HSE06 hybrid DFT predicts that double perovskite YNaCs2Br6 has a theoretical bandgap energy of 5.45 eV. r2SCAN+rVV10 predicts that ZrCs2Cl4F2 (space group C2/m, no. 12) has a theoretical bandgap energy of 4.19 eV. HSE06 hybrid DFT predicts that TcSe2O6 (space group Imm2, no. 44) has a theoretical bandgap energy of 2.15 eV. In the lab, ZrTiO4 (alloy, Pbcn) shows a band gap of 3.65 eV (diffuse reflectance at room temperature). HSE06 hybrid DFT gives ZrTiO4 (space group C2/m) a theoretical bandgap energy of 5.11 eV. r2SCAN+U predicts that Ca2Co3O8 (space group P-1) has a theoretical bandgap energy of 1.53 eV. In experiments on Ag2F (P-3m1), the band gap is 0 eV (a metal, no gap). HSE06 hybrid DFT predicts that silver subfluoride (Ag2F) (space group P-3m1, no. 164) has a theoretical bandgap energy of 0.00 eV. r2SCAN meta-GGA gives tungsten rhenium carbide (WReC) (space group P63/mmc, no. 194) a theoretical bandgap energy of 0.00 eV. r2SCAN meta-GGA predicts that EuPb2SbO6 (space group R-3, no. 148) has a theoretical bandgap energy of 0.48 eV. Experimentally, KCl (Fm-3m) has a band gap of 8.7 eV. HSE06 hybrid DFT predicts that B2 potassium chloride (space group Pm-3m, no. 221) has a theoretical bandgap energy of 6.52 eV. HSE06 hybrid DFT gives ScMgGa (space group F-43m) a theoretical bandgap energy of 0.24 eV. GGA-PBE predicts that barium gold germanide (BaAuGe3) (space group I4mm, no. 107) has a theoretical bandgap energy of 0.00 eV. HSE06 hybrid DFT predicts that Nb2B3Br15 (space group P3, no. 143) has a theoretical bandgap energy of 1.57 eV. r2SCAN meta-GGA predicts that CrSrTeF (space group P4/nmm, no. 129) has a theoretical bandgap energy of 1.10 eV. HSE06 hybrid DFT gives HfLaN2F (space group I4/mcm, no. 140) a theoretical bandgap energy of 2.28 eV. HSE06 hybrid DFT predicts that nickel technetium oxide (NiTc2O8) (space group C2/c, no. 15) has a theoretical bandgap energy of 4.07 eV. PBE+U predicts that ZnVO3 (space group Cmcm) has a theoretical bandgap energy of 2.34 eV.